First-principles data

CMo2 (P-3m1), -0.75% biaxial strain in the (10-10) plane by mBEEF → volume 12 Å³ per atom
Ge3Si2 (R-3m) by HSEsol+SOC → theoretical band gap 0.9 eV [expt.: Si0.4Ge0.6 (alloy, amorphous): optical gap 1.53 eV (film, hydrogenated (about 10 at.% H), E04 gap (absorption 10^4 cm-1), photothermal deflection spectroscopy)]
Li3YP2 (P-3m1) by r2SCAN meta-GGA → volume 16 Å³ per atom
tetragonal intermetallic BaZn₃Al (I4mm, #107) by optPBE-vdW → energy of formation -0.3 eV per atom
rhombohedral InHgPSe (R3m, #160) by QSGW → theoretical smallest direct gap 0.825 eV
cubic magnesium oxide MgO (Fm3̄m, #225), +0.8% axial strain in the [110] direction by r2SCAN meta-GGA → density 3.583 g/cm³, mean distance to the nearest neighbour 2.097 Å, shortest distance from O to its first shell of neighbours 2.097 Å, longest distance from O to its first shell of neighbours 2.110 Å, mean transverse strain -0.134 % [expt.: unstrained MgO (Fm-3m): density 3.58 g/cm³ (Irtran 5)]
monoclinic NbTaAsP (Pc, #7) by r2SCAN meta-GGA → energy of formation -0.9 eV per atom
hexagonal SrSiTeO₆ (P6̄c2, #188) by GGA-PBEsol → volume 13 Å³ per atom
monoclinic lanthanum aluminum indium telluride La₂AlIn₃Te₆ (Cm, #8) by HSEsol (remark: doubtful: it includes the strain energy of another functional's geometry) → energy of mixing from LaInTe2 and AlInTe2 in the R3m structure 54.92 meV/atom
WC-type MoN (P-6m2) by N12 → lowest optical phonon at the zone centre (negative if imaginary) 505.8 cm⁻¹
tetragonal intermetallic PtAl₄Sn (P4/mmm, #123) by r2SCAN meta-GGA → density 5.912 g/cm³, mean distance to the nearest neighbour 2.590 Å, lattice constant a 4.242 Å, lattice constant c 6.582 Å, mean distance from the Sn site to its 8 nearest neighbours 2.844 Å
orthorhombic Pb₃SnSTe₃ (Pmm2, #25) by B3LYP (remark: doubtful) → theoretical smallest direct gap 1.170 eV
tetragonal intermetallic CoIn₂Cu (P4/mmm, #123) by optPBE-vdW (remark: not the ground state) → lowest optical phonon at the zone centre (negative if imaginary) 89.25 cm⁻¹
rhombohedral intermetallic SrAl₂Zn₂Ga₂ (R3̄m, #166) by AM05 (remark: doubtful: it includes the strain energy of another functional's geometry) → energy of formation -0.2 eV per atom
Sc2ZrO (Cmmm) by GGA-PBEsol → volume 17 Å³ per atom
orthorhombic intermetallic TaPd₂ (Immm, #71) by r2SCAN meta-GGA → density of states within about 0.2 eV of the Fermi level 0.557 states/eV per atom, mean Fermi velocity 5.415 10⁵ m/s, Drude plasma energy (mean over directions) 5.552 eV, resistivity times mean free path, ρλ (mean over directions) 9.601 10⁻¹⁶ Ω m²
trigonal Sn₂Ge₅Si (P3m1, #156), -1.5% axial strain in the [0001] direction by HISS → volume 25 Å³ per atom
infinite-layer CuSrO₂ by PBEsol+D3(BJ) → energy of formation -1.8 eV per atom
cubic sodium silver zirconium selenide NaAg₃ZrSe₄ (P4̄3m, #215), (111) plane strained biaxially by -2% by r2SCAN meta-GGA → energy relative to the unstrained cell 2.294 meV/atom, mean in-plane stress, positive in tension -0.647 GPa
orthorhombic platinum silicide PtSi (Cmcm, #63) by optB88-vdW → volume 16 Å³ per atom [expt.: PtSi (Pnma): volume 14.79 Å³/atom (diffraction)]
trigonal intermetallic CoAuCu (P3m1, #156), (112̄0) plane strained biaxially by +3% by MS-B86bl → density of states within about 0.2 eV of the Fermi level 0.685 states/eV per atom, mean Fermi velocity 4.456 10⁵ m/s, spin polarisation near the Fermi level -54.74 %, largest spin moment on one atom 1.856 μB, energy relative to the unstrained cell 16.12 meV/atom, mean in-plane stress, positive in tension 6.491 GPa
MgYCuGa (F-43m) by BEEF-vdW → lowest optical phonon at the zone centre (negative if imaginary) 105.0 cm⁻¹
Ba4Pt2ZnCuSb4 (Imm2), -3% uniaxial strain along [001] by r2SCAN meta-GGA → theoretical band gap 0.0 eV
monoclinic tantalum oxide Ta₂O₅ (C2/m, #12), (100) plane strained biaxially by +2%, remaining dimensions unchanged by HISS+SOC → theoretical smallest direct gap 5.549 eV [expt.: unstrained Ta2O5 (Amm2): band gap 4.0 eV (powder, diffuse reflectance)]
orthorhombic BeSiN₂, P = 2.5 GPa by GGA-PBEsol → static permittivity 9
monoclinic Cd₂Pb₂SeSTe₂ (Pm, #6) by GGA-PBEsol → shear modulus (Hill average) 20.10 GPa, Young's modulus (Hill average) 53.47 GPa, Poisson's ratio (Hill average) 0.330, longitudinal speed of sound in a polycrystal 3.199 km/s, transverse speed of sound in a polycrystal 1.612 km/s, elastic Debye temperature 179.4 K
orthorhombic intermetallic Ni₂TaAl₃ (Cmmm, #65) by PBEsol+DMFT → theoretical band gap 0.0 eV
trigonal mercury beryllium zinc telluride HgBeZnTe₃ (P3m1, #156) by HSE12s → mean electron mass 0.11 electron masses
ScRh2PtB (P4/mmm) by MS0 → volume 14 Å³ per atom
orthorhombic intermetallic La₂Co₅PtAl₄ (Cmmm, #65) by GGA-PBEsol → density of states within about 0.4 eV of the Fermi level 0.983 states/eV per atom, spin polarisation near the Fermi level -5.90 %, shear modulus (Hill average) 73.12 GPa, Young's modulus (Hill average) 186.0 GPa, highest zone-centre vibration of the computed cell 411.5 cm⁻¹, largest spin moment on one atom 0.262 μB
orthorhombic intermetallic ZrCu₂ (Cmcm, #63) by r2SCAN meta-GGA → energy of formation 0.0 eV per atom
trigonal intermetallic MgZnInSn (P3m1, #156) by HSE06 hybrid DFT → theoretical band gap 0.0 eV